Simulation summary

Calculations on B1 Ga3 P3 Sb1 in Pmm2 with DFT (LDA) yield a theoretical band gap of 0.00 eV.

With DFT (PBE), we obtain for In5 Li6 Sn1 in P3m1 a theoretical band gap of 0.00 eV.

With PBE+D3, we obtain for chalcopyrite AgGaTe2 a theoretical band gap of 0.27 eV. In experiments on it, the band gap is 1.32 eV (chalcopyrite, 298 K, direct).

With hybrid DFT (HSE06), we obtain for Fe1 Na1 O2 in C2/m a theoretical band gap of 2.91 eV.

Calculations on Cu1 La2 Mg1 in P4/mmm with DFT (PBEsol) yield a theoretical band gap of 0.00 eV.

With r2SCAN+SOC, we obtain for C15 YAl2 a theoretical band gap of 0.00 eV. When it is measured, the band gap is 0 eV (a metal, no gap).

With DFT (PBE), we obtain for As4 Mg3 Pd3 in P-43m (+1.6% uniaxial strain along [111]) a theoretical band gap of 0.00 eV.

Calculations on Hf2 S3 Se5 Zr2 in P3m1 with HSE06@PBE yield a theoretical band gap of 0.94 eV.

With rVV10, we obtain for Ge1 O4 Si1 in P21 (-3.6% biaxial strain in the (100) plane) a theoretical band gap of 3.66 eV.

Calculations on Pb8 S3 Se5 in P2/m with DFT (PBEsol) (remark: doubtful: the gap is so narrow that the bands may be crossed or inverted) yield a theoretical band gap of 0.03 eV.

Calculations on ThIr2Si2 in P4/nmm (+1.5% biaxial strain in the (001) plane) with DFT (PBEsol) yield a theoretical band gap of 0.00 eV. In the lab, unstrained ThIr2Si2 (P4/nmm) shows a band gap of 0 eV (a metal, no gap).

With HSE06@PBE, we obtain for Na2CaOF2 in P4/mmm (+1% biaxial strain in the (001) plane) a theoretical band gap of 3.76 eV.

With HSE06@PBE, we obtain for beta-SiC a theoretical band gap of 2.28 eV. Measurements on it find a band gap of 2.3 eV.

Calculations on BaSrTi2O6 in Pm (+0.75% uniaxial strain along [010]) with DFT (PBEsol) (remark: doubtful: the cells may differ in a second way, such as a distortion that only some of them made, so their differences needn't come from the stated change) yield a theoretical band gap of 1.83 eV. In the lab, Ba0.5Sr0.5TiO3 (alloy, Pm-3m) shows an optical gap of 3.2 eV (film, spin-coated at 8000 rpm on Si(100), annealed 850 C, reflectance Tauc plot).

With DFT (r2SCAN), we obtain for S1 Se1 Sn1 in P3m1 a theoretical band gap of 0.00 eV. As measured, S1 Se1 Sn1 (alloy, P-3m1) has a band gap of 1.59 eV (nanostructure, diffuse reflectance).

With HSE06@PBE, we obtain for Bi1 Br1 Se1 in Pnma (-0.8% uniaxial strain along [100]) a theoretical band gap of 2.13 eV. Experiment gives unstrained Bi1 Br1 Se1 (Pnma) an optical gap of 1.54 eV (light polarised E perpendicular to c).